silver tetrafluoroaurate (AgAuF4) (P4/mcc); DFT-HSE06; calculated band gap: 3.1 eV
RhTaO4 (Imma); DFT-r2SCAN; net moment: 0.0 μB per atom
Al3SbSe4 (C2/m); DD-r2SCANH with spin-orbit coupling; excess of the least direct gap over the band gap by DD-r2SCANH: 0.59 eV
RbScO2 (P-3m1); DFT-HSE06; calculated band gap: 5.2 eV
BaFe4O7 (P1); r2SCAN+U; volume: 13 Å³ per atom [expt.: BaFe4O7 (P63/m): volume = 13.27 Å³/atom (diffraction)]
UPS (P4/nmm); DFT-PBE; calculated band gap: 0.0 eV [expt.: band gap = 0 eV (a metal, no gap)]
Cs4Mn3V4O15 (R3); r2SCAN+U (remark: the magnetic order is undecided); largest atomic moment: 4.18 μB; magnetisation: 0.11 T; lead of parallel spins over the best other order: -1 meV per magnetic atom
Re3SbTe3 (P-1); r2SCAN+rVV10; density: 10.28 g/cm³; cohesive energy: 4.94 eV/atom
Cs2LiMnO4 (Cmc21); r2SCAN+U; energy of formation: -1.9 eV per atom
Zn4MnO2N3 (P1); r2SCAN+rVV10; energy of formation: -0.8 eV per atom
RbTaBr6 (F-43m); HSEsol; volume: 36 Å³ per atom
LiMnVF6 (P321); r2SCAN+U; volume: 11 Å³ per atom [expt.: volume = 11.32 Å³/atom (293 K, diffraction)]